Calculated properties

DFT-HSE06 run on Ga2SiS (P-4m2) finished: volume = 21.8 Å³ per atom
optB86b-vdW run on SnBi4Te7 (No. 164) finished: volume = 34.2 Å³ per atom
r2SCAN+rVV10 run on AgCuAl2S4 (I-42m) finished: volume = 19.5 Å³ per atom
r2SCAN+rVV10 run on α-germanium telluride (No. 160), NM calculation finished: volume = 27.2 Å³ per atom [expt.: GeTe (Fm-3m): volume = 27.16 Å³/atom (diffraction)]
DFT-HSE06 run on Nb4In3Bi8BO28 (No. 10), NM calculation finished: volume = 13.5 Å³ per atom
DFT-HSE06 run on Ta4InBi3O16 (No. 3) finished: volume = 13.5 Å³ per atom
DFT-r2SCAN run on tetragonal double perovskite barium holmium tantalate finished: volume = 15.0 Å³ per atom
DFT-r2SCAN run on HfPd5 (Cmmm) finished: volume = 15.5 Å³ per atom
DFT-r2SCAN run on Hf3O (No. 167) finished: volume = 17.1 Å³ per atom
DFT-r2SCAN run on InB3O6 (No. 5) finished: volume = 12.0 Å³ per atom
DFT-HSE06 run on mercury tetraborate (No. 31) finished: volume = 8.2 Å³ per atom
DFT-PBEsol run on AlMg4Sc3 (No. 99) finished: volume = 21.6 Å³ per atom
r2SCAN+rVV10 run on wurtzite MgSe (P63mc) finished: volume = 26.0 Å³ per atom
DFT-r2SCAN run on AlGaMgS4 (No. 82) finished: volume = 22.1 Å³ per atom
DFT-r2SCAN run on GaTiSi (No. 63) finished: volume = 14.9 Å³ per atom
DFT-r2SCAN run on Sn3Mn5 (No. 193) finished: volume = 18.2 Å³ per atom